Calculated properties

Calculations on monoclinic HfIr2NiSi4 (space group Pm) with DFT (LDA) yield a density of electronic states g(E) within roughly 0.2 eV on either side of the Fermi level of 0.487 states/eV per atom. With DFT-PBEsol, we obtain for rhombohedral Zr2NO (space group R-3m) (under 5 GPa) a density of electronic states g(E) within roughly 0.2 eV on either side of the Fermi level of 0.381 states/eV per atom and an average vF of 7.525 10⁵ m/s. With DFT-PBE, we obtain for monoclinic TaVS5 (space group Pm) a density of electronic states g(E) within roughly 0.2 eV on either side of the Fermi level of 0.621 states/eV per atom, an electron spin polarization in an energy window around EF of 27.90 % and a maximum spin magnetic moment on a single atom of 0.341 μB. With DFT-PBE, we obtain for trigonal WZrSSe3 (space group P3m1) (same cell size and shape as WMoSSe3) a density of electronic states g(E) within roughly 0.2 eV on either side of the Fermi level of 0.394 states/eV per atom. Calculations on Pb3Si2C3 (space group P3m1) (on the lattice of Ge3Si2C3) with r²SCAN+rVV10 yield a density of electronic states g(E) within roughly 0.2 eV on either side of the Fermi level of 0.149 states/eV per atom. With DFT-r2SCAN, we obtain for cubic K2AgCoF6 (space group Fm-3m) a density of electronic states g(E) within roughly 0.2 eV on either side of the Fermi level of 0.965 states/eV per atom, an electron spin polarization in an energy window around EF of -69.36 % and a maximum spin magnetic moment on a single atom of 3.013 μB. Calculations on CaF2-type cobalt disilicide (ε_biax = +1% in the (001) plane, all other strains zero) with DFT-PBEsol yield a density of electronic states g(E) within roughly 0.2 eV on either side of the Fermi level of 0.350 states/eV per atom, an average vF of 7.391 10⁵ m/s, an elastic strain energy of 3.105 meV per atom and a mean biaxial stress (tension positive) of 4.034 GPa. With WC, we obtain for monoclinic LaYCo4P4 (space group C2/m) (ferromagnetic) a density of electronic states g(E) within roughly 0.2 eV on either side of the Fermi level of 0.472 states/eV per atom, an electron spin polarization in an energy window around EF of -3.48 % and a maximum spin magnetic moment on a single atom of 0.757 μB. With DFT (LDA), we obtain for orthorhombic B2NSb (space group Cmm2) a density of electronic states g(E) within roughly 0.2 eV on either side of the Fermi level of 0.235 states/eV per atom and an average vF of 6.508 10⁵ m/s. Calculations on L10 PtPd with DFT-PBEsol yield a density of electronic states g(E) within roughly 0.2 eV on either side of the Fermi level of 1.834 states/eV per atom and an average vF of 3.355 10⁵ m/s. Calculations on a two-dimensional crystal of HgGeSe3 with PBEsol+D3(BJ) yield a density of electronic states g(E) within roughly 0.2 eV on either side of the Fermi level of 0.495 states/eV per atom. With DFT-PBE, we obtain for face-centered cubic metallic lithium a density of electronic states g(E) within roughly 0.2 eV on either side of the Fermi level of 0.496 states/eV per atom, an average vF of 7.963 10⁵ m/s, a Drude plasma energy ħω_p averaged over directions of 6.647 eV, a (ρλ)_avg over directions of 9.386 10⁻¹⁶ Ω m² and an energy relative to bcc of -5.98 meV per atom. Measurements on Li (Im-3m) find a plasma energy of 6.4 eV (by fitting optical data). Calculations on rhombohedral FePTe3 (space group R-3) with DFT (LDA) yield a density of electronic states g(E) within roughly 0.2 eV on either side of the Fermi level of 0.671 states/eV per atom. Calculations on tetragonal BaCaW2S6 (space group P4/mmm) with MS2 (remark: doubtful) yield a density of electronic states g(E) within roughly 0.2 eV on either side of the Fermi level of 0.314 states/eV per atom. Calculations on tetragonal W4AlN5 (space group I4/m) (under 3 GPa) with DFT-PBE (remark: doubtful) yield a density of electronic states g(E) within roughly 0.2 eV on either side of the Fermi level of 0.210 states/eV per atom. Calculations on cubic Li3WBr6 (space group Fm-3m) with DFT-PBE yield a density of electronic states g(E) within roughly 0.2 eV on either side of the Fermi level of 0.878 states/eV per atom. With DFT-r2SCAN, we obtain for tetragonal Ru2MoSi6 (space group I4/mmm) a density of electronic states g(E) within roughly 0.2 eV on either side of the Fermi level of 0.407 states/eV per atom. Calculations on Cu2AuIn2 (space group P3m1) (-1% biaxial strain in the (10-10) plane) with DFT-r2SCAN yield a density of electronic states g(E) within roughly 0.2 eV on either side of the Fermi level of 0.245 states/eV per atom. With DFT-PBEsol, we obtain for orthorhombic vanadium-gallium (space group Cmmm) a density of electronic states g(E) within roughly 0.2 eV on either side of the Fermi level of 1.095 states/eV per atom and an average vF of 3.006 10⁵ m/s. Calculations on Zr2AlC MAX phase (space group P63/mmc) (under 3 GPa) with DFT (LDA) yield a density of electronic states g(E) within roughly 0.2 eV on either side of the Fermi level of 0.364 states/eV per atom. With DFT-PBEsol, we obtain for ScNi2 (space group Fd-3m) a density of electronic states g(E) within roughly 0.2 eV on either side of the Fermi level of 0.725 states/eV per atom. With DFT-PBEsol, we obtain for ZrTiC2 (space group Pmmn) a density of electronic states g(E) within roughly 0.2 eV on either side of the Fermi level of 0.142 states/eV per atom. Calculations on orthorhombic LiInOTe (space group Pmm2) (biaxially strained by -2.25% in the (001) plane) with DFT-PBE yield a density of electronic states g(E) within roughly 0.2 eV on either side of the Fermi level of 0.278 states/eV per atom, an average vF of 4.802 10⁵ m/s and a mean biaxial stress (tension positive) of -1.018 GPa. With r²SCAN+rVV10, we obtain for trigonal HfReS3Se (space group P3m1) (same cell size and shape as MoReS3Se) a density of electronic states g(E) within roughly 0.2 eV on either side of the Fermi level of 0.769 states/eV per atom. With revTPSS, we obtain for hexagonal Zn2PBr (space group P-6m2) a density of electronic states g(E) within roughly 0.2 eV on either side of the Fermi level of 0.125 states/eV per atom. With DFT-PBEsol, we obtain for orthorhombic FeCoB2 (space group Pmc21) a density of electronic states g(E) within roughly 0.2 eV on either side of the Fermi level of 0.582 states/eV per atom, an electron spin polarization in an energy window around EF of -63.24 % and a maximum spin magnetic moment on a single atom of 1.009 μB. Calculations on monoclinic Ti4CN3 (space group C2/m) (ε_biax = +2.4% in the (001) plane, all other strains zero) with DFT (LDA) yield a density of electronic states g(E) within roughly 0.2 eV on either side of the Fermi level of 0.377 states/eV per atom. With rSCAN, we obtain for a two-dimensional crystal of Ni2SeTe (εxx = +2.4%, other strain components zero, x ∥ shortest lattice vector) a density of electronic states g(E) within roughly 0.2 eV on either side of the Fermi level of 0.846 states/eV per atom. Calculations on hexagonal cobalt monoarsenide (space group P63mc) with WC yield a density of electronic states g(E) within roughly 0.2 eV on either side of the Fermi level of 0.877 states/eV per atom, an average vF of 2.172 10⁵ m/s, an electron spin polarization in an energy window around EF of -25.89 % and a maximum spin magnetic moment on a single atom of 0.343 μB. Calculations on MnP-type palladium monogermanide (space group Pnma) (applied [100]–[001] shear of +2.4%) with DFT-PBE yield a density of electronic states g(E) within roughly 0.2 eV on either side of the Fermi level of 0.264 states/eV per atom, an elastic strain energy of 2.309 meV per atom and a stress in shear of 1.829 GPa. With DFT (LDA), we obtain for tetragonal SeMoO6 (space group P4/mmm) (under 7.5 GPa) a density of electronic states g(E) within roughly 0.2 eV on either side of the Fermi level of 0.505 states/eV per atom. Calculations on Cs2AuTlI6 (space group P4/mmm) with DFT (LDA) yield a density of electronic states g(E) within roughly 0.2 eV on either side of the Fermi level of 0.252 states/eV per atom.